Computed values

crystal, symmetry, case, functional, remark, volume per atom [Å³/atom], observed
AgPS, Pnma, at a pressure of 1.5 GPa, PBEsol, -, 19.6, -
MgCu₂SiS₂TeSe, Cm, "67% unlike-species pairs, Cm ordering", PBEsol, -, 21.0, -
SrFeBi₂O₆, R3, FM configuration, PBEsol, -, 14.5, -
Sr₂HfSnO₆, C2/m, -, MACE-MPA-0 (machine-learned potential), -, 13.8, -
1T-PtS₂, -, +3% biaxial strain parallel to (101̄0), HSE06+D3, -, 19.3, unstrained PtS2 (P-3m1): volume 18.26 Å³/atom (diffraction)
Ti₂Ru₂Co₂ZnAl, P4̄m2, -, PBEsol, -, 12.8, -
CuSiO₃, R3̄, -, r2SCAN, -, 8.9, -
Sn₃Cd₄S₃Se₄, R3m, -, PET-OMat-S (machine-learned potential), -, 24.2, -
Ba₂HfGeO₆, P4/mmm, -, MS2, -, 13.3, -
Ni₂GeSi, P2₁/m, -, PBEsol, -, 12.5, -
NbO₂, P6̄m2, -, rev-vdW-DF2, -, 12.4, NbO2 (I41/a): volume 11.71 Å³/atom (diffraction)
Y₆Ir₃CoNi₂Zn₃, Imm2, -, PET-MAD-S 1.6 (machine-learned potential), -, 19.1, -
Lu₅Ru₄In, P4/mmm, -, HSE06, -, 19.8, -
Os₄Al, I4/m, -, r2SCAN, -, 14.0, -
Ta, Fd3̄m, -, r2SCAN, -, 18.6, Ta (P-421m): volume 18.34 Å³/atom (diffraction)
Co₃Pd, P6̄m2, -, PBEsol, -, 11.6, -
Lu₄AsTe₃, Cmmm, at a pressure of 1 GPa, PBEsol, -, 25.2, -
Cu3CoPt2Ni2, Pmmm, -, PET-OMat-S (machine-learned potential), -, 12.5, -
C₁₄H₁₆As₂S₆, P1̄, at a pressure of 4 GPa, r²SCAN+D3(BJ), -, 9.9, -
Fe₃CoPdMn, P3m1, at a pressure of 5 GPa, HSE06, -, 13.0, -
WP, I4₁md, -, LDA+SOC, -, 14.1, WP (Pnma): volume 14.39 Å³/atom (diffraction)
HfSn2PtTe8, P2/m, -, rev-vdW-DF2, doubtful: it relaxed to a cell whose proportions differ from the given one's by over 8%, 30.2, -
In₃TeSeS₂, P1̄, "60% unlike-species pairs, P1̄ ordering", PET-MAD-S 1.6 (machine-learned potential), -, 25.5, -
alpha-Mg₂V₂O₇, -, -, r2SCAN, -, 11.7, volume 11.74 Å³/atom (diffraction)